First-principles data

At the r²SCAN level, AgCuMgSiS4 (space group I-4) shows an electron band mass of 0.26 m_e.

According to r2SCAN+D3(BJ), monoclinic W3Se3S2Te (space group Cm, #8) has an E_form of -0.63 eV atom⁻¹.

According to HSE, SrMg4O5 (space group C2/m) has a calculated minimum direct band gap of 5.140 eV.

According to HSE, tetragonal Al6Pd (space group P4/mmm, #123) has a density of states N(E) averaged over approximately EF ± 0.2 eV of 0.305 states/eV per atom.

At the rVV10 level, Fe5B2 (space group Cmmm) shows a mean atomic volume of 9.7 Å³ per atom.

At the GGA-PBEsol level, Fe2Ni7 (space group P-62m) (+2.4% biaxial strain in the (10-10) plane) shows a density of states N(E) averaged over approximately EF ± 0.2 eV of 0.953 states/eV per atom, a spin polarisation near the Fermi level of -63.99 %, a highest spin moment of any atom of 2.676 μB, a strain-induced change in total energy of 12.79 meV per atom and an average in-plane normal stress (+ tensile, − compressive) of 7.595 GPa.

According to PET-MAD-S 1.6 (machine-learned potential), NaSnBi (space group P63mc) has a mean atomic volume of 32.9 Å³ per atom.

At the HSE level, CaLaY2Te4 (space group Imma) (Imma order with 62% unlike pairs) (remark: doubtful: it includes the strain energy of another functional's geometry) shows an E_form of -1.64 eV atom⁻¹.

At the r²SCAN level, tetragonal TaPbNO2 (space group P4/mmm, #123) shows a hole effective mass mh* harmonically averaged over directions of 0.339 m_e, a modulus of rigidity (Hill average) of 118.9 GPa, an aggregate Young's modulus Y (VRH) of 301.7 GPa, an elastic stiffness c11 of 416.0 GPa and an elastic stiffness c12 of 117.7 GPa.

According to PET-OMat-S (machine-learned potential), Nb4Ta3Mo2 (space group P-3m1) (at 8 GPa) has a mean atomic volume of 17.0 Å³ per atom.

According to r²SCAN, tetragonal Cd2GeSiN4 (space group I-42m, #121) (-1.5% biaxial strain in the (001) plane) has an electron band mass of 0.18 m_e.

At the OFR2 level, trigonal Bi3CuAg2 (space group P3m1, #156) shows a calculated band-gap energy of 0.00 eV.

At the GGA-PBEsol level, orthorhombic NiLaCd2 (space group Cmcm, #63) shows a density of states N(E) averaged over approximately EF ± 0.2 eV of 0.485 states/eV per atom.

At the LDA level, tetragonal OsCrNb4B4 (space group P4/m, #83) shows an E_form of -0.65 eV atom⁻¹.

At the GGA-PBEsol level, Hf2OsSi2 (space group C2/m) shows a mean atomic volume of 16.3 Å³ per atom.

According to OFR2, Ruddlesden-Popper ZrBa2O4 (space group I4/mmm, #139) (+1% uniaxial strain along [001]) has a mean atomic volume of 16.7 Å³ per atom. In the lab, unstrained ZrBa2O4 (I4/mmm) shows a volume of 17.16 Å³/atom (diffraction).